Calculated properties

Compound & Space group & Theory & Volume per atom [Å³ per atom] & lab value \\
\hline
Mg8RhAg2 & C2/m & r2SCAN & 19.4 & - \\
LiAgTcBr₆ & No. 163 & r2SCAN+rVV10 & 25.6 & - \\
C₈H₁₄CuN₄O₆ & No. 4 & r2SCAN+rVV10 & 8.3 & - \\
Sr4Zn3 & R-3m & r2SCAN & 33.7 & - \\
Sr₂RhC₂ & No. 164 & r2SCAN & 21.0 & - \\
CuPdS₆ & No. 2 & r2SCAN+rVV10 & 19.5 & - \\
CsTcF₅ & No. 26 & r2SCAN & 18.6 & - \\
TaNiPt₆ & No. 69 & r2SCAN & 15.0 & - \\
Y₂Ag₆Al & No. 164 & r2SCAN & 20.2 & - \\
Ti₂IrGa₃ & No. 194 & r2SCAN & 15.4 & - \\
Hf2MnPt & P4/mmm & r2SCAN & 17.8 & - \\
WRhB & No. 63 & r2SCAN & 11.6 & - \\
La₁₀Os₂Br₁₅ & No. 2 & r2SCAN+rVV10 & 35.5 & - \\
C₇H₃N₄I & No. 4 & r2SCAN+rVV10 & 12.9 & volume 13.22 Å³/atom (100 K, diffraction) \\
Pd₆Ag₂BP & No. 148 & r2SCAN & 15.2 & - \\
Y6CuAl2 & P42/mnm & r2SCAN & 26.3 & - \\